## LaGa$_2$ [P6/mmm], biaxially strained by -2.4% in the (11-20) plane
r²SCAN results
minimum optical phonon frequency ω$_{min}$ at the Γ point (imaginary modes negative): 59.96 cm⁻¹

## G-phase MnAl$_{12}$, uniaxial strain ε = -1.5% along [111]
r²SCAN results
DOS within ~0.4 eV of E$_F$: 0.265 states/eV per atom
elastic strain energy: 2.038 meV per atom
uniaxial stress (tension positive): -2.869 GPa

## gamma-TiCu [P4/nmm]
HSE12s results
DOS within ~0.2 eV of E$_F$: 0.472 states/eV per atom
average electron speed at the Fermi level: 4.462 10⁵ m/s

## ordered Mg$_{0.125}$Cd$_{0.5}$Zn$_{0.375}$S [P3m1], uniaxial strain ε = +1.6% along [0001]
GLLB-SC results
harmonic mean of the directional hole effective masses: 0.604 mₑ

## wurtzite cadmium telluride
LDA results
theoretical band-gap energy: 0.43 eV
measured: CdTe (wurtzite, P63mc): band gap 1.53 eV (nanostructure, micro-photoluminescence)

## CdZn3O4 [R-3m], -1% biaxial strain in the (0001) plane
HSE06 results
theoretical E$_g$ (direct): 1.960 eV
median of the optical transition energies: 9.185 eV
measured: CdZn3O4 (alloy, P63mc): band gap 2.46 eV (film, near-band-edge luminescence)

## WTi$_2$IrO$_8$ [Cmm2], 10 GPa
PBEsol+DMFT results
largest paramagnetic-state d-shell local moment at long times: 0.033 Bohr magnetons
maximum short-time (τ = 0) d-shell moment: 1.190 Bohr magnetons
quasiparticle mass enhancement: 1.020

## Lu$_2$ScAlO$_6$ [C2/m], uniaxial strain ∥ [010]: +3%, transverse dimensions constant
r2SCAN+D3(BJ)-ATM results
m$_e$*: 0.60 mₑ